We ran PBE on YNi4B in P6/mmm and found that its formation energy per atom is -0.49 eV/atom.
When CePd6Bi in I4mm is calculated with r²SCAN, the density is 11.67 g/cc, the decomposition energy ΔEd (compound minus competing phases) is 5 meV atom⁻¹, the cohesive energy Ec is 4.39 eV/atom and the DOS at EF is 0.49 per eV per atom.
We ran r2SCAN+rVV10 on YBiSe3 in R3m and found that its computed bandgap energy is 1.35 eV.
We ran r²SCAN on Fe3ScO6 in Pna21 and found that its computed smallest direct band-gap energy Eg,dir is 1.65 eV.
We ran HSEsol on SrMg2As2 in P-3m1 and found that its net magnetization is 0.00 μB per atom.
We ran r²SCAN on NaPa(AsO4)2 in C2/m and found that its net magnetization is 0.00 μB per atom.
We ran r²SCAN on B1 lutetium monoselenide and found that its formation energy per atom is -1.76 eV/atom.
When NbReO6 in C2/m (no spin) is calculated with r²SCAN, the formation energy per atom is -2.16 eV/atom.
When TiBrClF in P42mc is calculated with r2SCAN+rVV10, the formation energy per atom is -2.38 eV/atom.
When Li2MnN2H2 in Ima2 is calculated with r2SCAN+rVV10, the largest atomic magnetic moment is 3.59 μ_B, the μ0M is 0.00 T and the lowest energy among non-FM spin configurations, referenced to FM is -498.1 meV per magnetic atom.
When LiCoFe4O8 in F-43m is calculated with r2SCAN+U, the volume per atom is 10.5 Å^3/atom.
When cesium perchlorate (CsClO4) in P21/m is calculated with r2SCAN+rVV10, the net magnetization is 0.00 μB per atom.
When FeTa4Te4 in Cccm is calculated with r2SCAN+rVV10, the volume per atom is 28.7 Å^3/atom.
When (ClO2F)2(Cl2)(ClF3)2 in P-1 is calculated with r²SCAN, the volume per atom is 18.6 Å^3/atom.
We ran PBE on Cs5Pr3Te7 in P2/m (remark: 4f moments left out) and found that its net magnetization is 0.00 μB per atom.
When Sr2P2Se6 in P21/c is calculated with r2SCAN+rVV10, the volume per atom is 26.7 Å^3/atom. In the lab, Sr2P2Se6 (P21/c) shows a volume of 26.68 Å³/atom (diffraction).